orthorhombic CoRuV2Ge2 in Pmn2_1, No. 31 was studied in LDA, where its electronic density of states near the Fermi level (within about 0.4 eV) equals 1.011 states/eV per atom.
Within LDA, an ultrathin sheet of trigonal MoYSe3 in P3m1, No. 156 (1L nanosheet) is found to have an electronic density of states near the Fermi level (within about 0.2 eV) of 0.593 states/eV per atom, a spin polarization around the Fermi energy of 2.64 % and a largest atomic spin magnetic moment of 0.877 μ_B.
Ir2Rh3NiAl6 in Pmmm was studied in SevenNet-l3i5 (machine-learned potential), where its volume equals 13.4 Å3/atom.
Within optB88-vdW, the (0001) surface of hcp Pb in P63/mmc (11.7 Å film) is found to have a γ_surf of 0.39 J m-2. Experiment gives Pb (Fm-3m) a mean surface energy of 0.56 J/m² (generally measured just below the melting point).
the orthorhombic TaTiGe2Si2 (110) surface in F222, No. 22 (6.3 Å thick layer) was studied in r2SCAN, where its electronic density of states near the Fermi level (within about 0.2 eV) equals 0.490 states/eV per atom.
Within PBEsol, monoclinic Mo3W2 in C2/m, No. 12 is found to have a volume of 15.4 Å3/atom.
Within HSE06@PBE, the 2H-gallium phosphide (11-20) surface (7.6 Å thick layer) is found to have an ionization potential of 5.96 eV. Experiment gives GaP (F-43m) an ionisation energy of 5.83 eV (photothreshold).
trigonal Al2ScGa3N6 in P31m, No. 157 was studied in PBE, where its GH equals 90.39 GPa, its polycrystalline Young's modulus (Hill) equals 230.7 GPa, its single-crystal elastic constant C11 equals 306.9 GPa and its single-crystal elastic constant C12 equals 126.9 GPa.
Within PBE, the trigonal In3P2As (11-20) surface in P3m1, No. 156 (8.5 Å thick layer) is found to have a γ_surf of 0.51 J m-2.
trigonal GaCuSSe in P3m1, No. 156 was studied in PET-OMat-S (machine-learned potential), where its single-crystal elastic constant C44 equals 22.14 GPa, its Voigt-Reuss-Hill Poisson ratio ν_VRH equals 0.353, its speed of sound (longitudinal, polycrystalline) equals 4.319 km/s, its polycrystalline transverse sound velocity equals 2.061 km/s and its Debye temperature derived from elastic moduli equals 249.0 K.
Within PBEsol, orthorhombic barium zinc fluoride in Cmc2_1, No. 36 is found to have a unit-cell parameter a of 4.186 Å, a b lattice parameter of 14.55 Å, a c-axis lattice parameter of 5.837 Å, a density of 5.208 g cm⁻³, an average nearest-neighbor distance ⟨dNN⟩ of 2.109 Å and a minimum distance between any two atoms of 1.973 Å. In the lab, BaZnF4 (Cmc21) shows a = 4.197, b = 14.551, c = 5.842 Å (200 K, diffraction, on the paper's own axes).
Within PBE, the rhombohedral Zn3HgCdS5 (11-20) surface in R3m, No. 160 (5.9 Å thick layer) is found to have a computed energy gap of 2.01 eV.
Within MACE-MPA-0 (machine-learned potential), CaMgCr4O8 in F-43m (remark: not the ground state) is found to have a polycrystalline transverse sound velocity of 3.565 km/s and a Debye temperature derived from elastic moduli of 527.2 K.
Within PBE, tetragonal ZnIr2B2 in I4/mmm, No. 139 is found to have a ΔEf of -0.30 eV per atom.
An ultrathin sheet of orthorhombic GaSBr in Pmmn, No. 59 (1L nanosheet) was studied in PBE0@PBE, where its conduction band minimum below the vacuum level equals 4.31 eV.
A neutral Co vacancy (next to 8 Co) in Co2Al in P-3m1 (36-atom cell, Al-rich) was studied in SevenNet-0 (machine-learned potential), where its defect formation energy equals 1.31 eV.
Within HSE06@PBE, a (100) film of HfO2 (about 8 Å thick, with S for the outermost O) is found to have a conduction band minimum below the vacuum level of 4.57 eV.
Within PBEsol, a neutral Bi vacancy (site 1 of 2) in In3SbBi2 in P3m1 (24-atom cell) is found to have an electronic density of states near the Fermi level (within about 0.4 eV) of 0.286 states/eV per atom.
Within PBEsol, the monoclinic In4P2AsSb (010) surface in Cm, No. 8 (4.3 Å thick layer) is found to have a computed energy gap of 1.55 eV.
Within HSE06, wurtzite silicon carbide ((0001) biaxial strain, ε∥ = -0.5%) is found to have a computed maximum gap around the Fermi energy of 3.122 eV and a computed HOMO-LUMO energy gap ΔEHL of 3.122 eV. Measurements on unstrained SiC (2H, P63mc) find a band gap of 3.2 eV.
Within PBE+D3(BJ), the WZ indium arsenide (11-20) surface (6.5 Å thick layer) is found to have an ionization potential of 5.11 eV. As measured, InAs (F-43m) has an ionisation energy of 5.42 eV.
rhombohedral Pb8SeS3Te4 in R-3m, No. 166 was studied in PW91, where its electron band mass equals 0.13 m_e.
Within PBEsol, a sheet of B2PN is found to have a computed energy gap of 1.61 eV.
HfZrO4 in P21 was studied in SevenNet-l3i5+D3(BJ) (machine-learned potential), where its volume equals 11.7 Å3/atom.
tetragonal InGa4As5 in I-4, No. 82 was studied in GFN1-xTB (tight binding), where its volume equals 24.2 Å3/atom.
Within AM05, a Bi-for-Ge substitution (Bi_Ge) in scheelite-type hafnium germanate (substituted fraction x = 1/4) (remark: doubtful: the moment doesn't fit the electron count, so bands are partly filled on this k-mesh) is found to have a net spin magnetization integrated over the cell of 0.780 μ_B and a largest atomic spin magnetic moment of 0.129 μ_B.
In4PSb3 in Pmm2 was studied in r2SCAN, where its unit-cell parameter a equals 4.518 Å, its b lattice parameter equals 9.068 Å and its c-axis lattice parameter equals 6.378 Å.
the monoclinic NiRuGe2 (100) surface in P2_1, No. 4 (9.5 Å thick layer) was studied in r2SCAN (remark: doubtful: it includes the strain energy of another functional's geometry), where its γ_surf equals 1.56 J m-2.
Within PET-OMAD-S (machine-learned potential), a neutral Re-site vacancy (V_Re) in trigonal ReNbSi in P31m, No. 157 (27-atom simulation cell, with respect to the elemental phases) is found to have a defect formation energy of 0.97 eV.
the monoclinic Cu5Au2 (100) surface in C2/m, No. 12 (4.4 Å thick layer) was studied in PBEsol, where its average nearest-neighbor distance ⟨dNN⟩ equals 2.524 Å, its vertical distance between the film's topmost and bottommost nuclei equals 3.567 Å and its minimum distance between any two atoms equals 2.416 Å.
Within PBEsol, a Zn-for-Ir substitution (Zn_Ir) (next to 2 Ir, 2 Ni and 6 Si) in monoclinic NiPtIr2Si4 in Pm, No. 6 (substituted fraction x = 1/8) is found to have a unit-cell parameter a of 5.383 Å, a b lattice parameter of 3.451 Å, a c-axis lattice parameter of 5.962 Å, a ⟨d⟩ from the doped site to its 10 NNs of 2.583 Å and a change in cell volume per atom of -0.350 %.
the diamond-cubic germanium (001) surface in Fd-3m, No. 227 (4.3 Å thick hydrogen-passivated film) was studied in PBE, where its conduction band minimum below the vacuum level equals 3.39 eV.